Simulation summary

According to rev-vdW-DF2, Pb3As2 in R-3m, rhombohedral has an E_form of 0.04 eV atom⁻¹. According to r²SCAN, Hg4Ni4OF13 in F-43m, cubic has an E_form of -1.82 eV atom⁻¹. According to r2SCANh, of the electrons alone, at long wavelengths, Mg2Ga2(CN2)5 in P1, triclinic has a birefringence magnitude of 0.433 and an optical refractive index of 1.776. According to HSE06, La2Pt2O7 in Fd-3m has a computed Eg^dir of 2.95 eV, a ρ of 8.98 g cm⁻³ and an E_hull (compound itself excluded from the hull) of -39 meV/atom. According to r²SCAN, KSrSbO3 in P213 has an E_form of -2.06 eV atom⁻¹. At the phonons at Γ and the response to a field (r2SCAN) level, LiMgPdSn-type TiFeCoAl (temperature: 300, bands: hse06, carriers: holes, doping: 19) shows a low-frequency dielectric constant used as input to AMSET of 53.0 and an effective polar optical phonon energy of 45 meV. According to r2SCAN+rVV10, the (110) Ti2Ta2Ga5Sb3 surface in P2, monoclinic has a surface energy γ of 1.36 J m⁻². At the r2SCAN+rVV10 level, the (01-15) Ba4O3 surface in R-3m, rhombohedral shows a work function of 2.62 eV. According to PBEsol, AcNiGe3 in I4mm, tetragonal has an E_form of -0.65 eV atom⁻¹. At the r2SCAN+U level, Ni4Ta2O9 in P-3c1 shows a net magnetization of 0.00 μ_B/atom. At the r²SCAN level, Li2BeGeS4 in I-42m shows a cell volume per atom of 18.1 A^3/atom. At the r2SCAN+rVV10 level, Zr2Se3 in C2/m shows a cell volume per atom of 22.9 A^3/atom. At the r²SCAN level, Y3Ir5Cu in P-3m1, trigonal shows an E_form of -0.79 eV atom⁻¹. According to r2SCAN+U, Tm2Mo2O7 in Cmc21, orthorhombic (remark: 4f levels left out) has a computed Eg^dir of 1.23 eV and a computed energy gap including spin-orbit interaction of 1.12 eV. According to Boltzmann equation in PET-MAD, on a structure that the potential relaxed and DFT didn't, 3C-SiC (temperature: 300) has an average lattice thermal conductivity at 300 K from the Boltzmann transport equation with a machine-learned potential of 471.87 W/m-K, a κph at 300 K along the most thermally conductive direction, from the BTE using a machine learning potential (MLP) of 471.87 W/m-K, a lattice thermal conductivity along the least conductive direction at 300 K (BTE, machine-learned potential) of 471.87 W/m-K, a MLIP-based Boltzmann-transport lattice thermal conductivity anisotropy (highest/lowest direction) at 300 K of 1.00, an orientation-averaged phonon thermal conductivity at 300 K excluding phonon-isotope scattering (BTE with MLIP force constants) of 537.96 W/m-K and a mean relative phonon linewidth at 300 K (BTE, machine-learning potential) of 0.16 %. Measurements on SiC (F-43m) find a thermal conductivity of 4.9 W/(cm K) (β). According to HSE06+D3, XeCl2 in I4/mmm, tetragonal has a highest zone-centre vibrational wavenumber from HSE06, excluding the LO shift of 549 cm-1, a fraction of the total IR intensity in the strongest line (HSE06) of 88 %, a HSE06 integrated intensity of the strongest infrared band of 4 km/mol per formula unit, a ΣI_IR/V (all modes, HSE06) of 0.03 km/mol per Å³ and a HSE06 frequency of the most intense IR mode of 63 cm-1. At the AMSET, without screening, in r2SCAN with spin-orbit coupling level, SnS in P213, cubic (temperature: 300, carriers: holes, doping: 19) shows a μp at 300 K from AMSET of 16 cm²/Vs, a thermoelectric power from AMSET for 10¹⁹ holes/cm³ at 300 K of 453 μV K⁻¹ and a p-type PF_max (AMSET, 300 K) of 17.1 μW/(cm K²). Experiment gives SnS (Pnma) a hole mobility of 7.32 cm²/(V s) (polycrystal, 9e+14 carriers per cm³, 295 K, Hall mobility, van der Pauw Hall effect). At the r²SCAN level, the (100) AgSe surface in Pa-3, cubic shows a surface energy γ of 0.33 J m⁻². According to HSE06, CaC2 in Pa-3, cubic has a computed Eg^dir of 4.89 eV, a ρ of 2.14 g cm⁻³ and an E_hull (compound itself excluded from the hull) of 164 meV/atom. As measured, CaC2 (tetragonal, I4/mmm) has a density of 2.22 g/cm³ (298 K). According to r²SCAN, rock-salt TmS has a cell volume per atom of 19.8 A^3/atom. At the HSEsol, of the electrons alone, at long wavelengths level, Ga4SnS4 in Pa-3, cubic shows an optical refractive index of 2.708 and a birefringence magnitude of 0.000. According to perturbation theory (r2SCAN), MoO3 in R-3, rhombohedral (temperature: 900, bands: hse06, carriers: electrons, doping: 19) has an electronic contribution to the dielectric constant as entered in AMSET of 5.2. According to r²SCAN, Mg2IrTcO6 in Pc has an E_hull (compound itself excluded from the hull) of 72 meV/atom and a total density of states (TDOS) at EF of 0.26 per eV per atom. At the r²SCAN level, YRe2Si2 in I4/mmm, tetragonal shows an incompressibility of 175 GPa. According to r2SCAN+rVV10, the (0001) Hf4SbN4Br2 surface in R-3m, rhombohedral has a work function of 4.68 eV. At the r²SCAN level, LiBa3CeMgCd4As7 in R3m, rhombohedral shows an E_hull (compound itself excluded from the hull) of 36 meV/atom. According to r2SCAN+rVV10, CsMnP in P4/nmm, tetragonal (temperature: 300) (remark: without scattering by spins) has a largest eigenvalue of κ_lat (r2SCAN, phonon BTE, T = 300 K) of 5.07 W/m-K, an average lattice thermal conductivity κL at 300 K without isotope scattering (Boltzmann transport equation, r2SCAN) of 3.79 W/m-K, an a-axis lattice thermal conductivity at 300 K (r2SCAN, phonon BTE) of 5.07 W/m-K, a lattice thermal conductivity along the b axis at 300 K (BTE, r2SCAN) of 5.07 W/m-K and a lattice thermal conductivity κL in the c direction at 300 K from the phonon BTE with the r2SCAN functional of 1.22 W/m-K. At the PBEsol level, Zr11Al7 in P-31m, trigonal shows a net magnetization of 0.00 μ_B/atom. At the r²SCAN level, B1 GaAs shows an incompressibility of 83 GPa. Experiment gives GaAs (phase not stated) a bulk modulus of 76.9 GPa (77 K). According to r²SCAN, the (01-15) RbKAs surface in R-3m, rhombohedral has a surface energy γ of 0.28 J m⁻². According to HSE06, InAl4P5 in I-4, tetragonal has a computed band gap of 2.35 eV. According to r2SCAN+rVV10, SnGeTeSe in R3m, rhombohedral has an E_form of -0.23 eV atom⁻¹.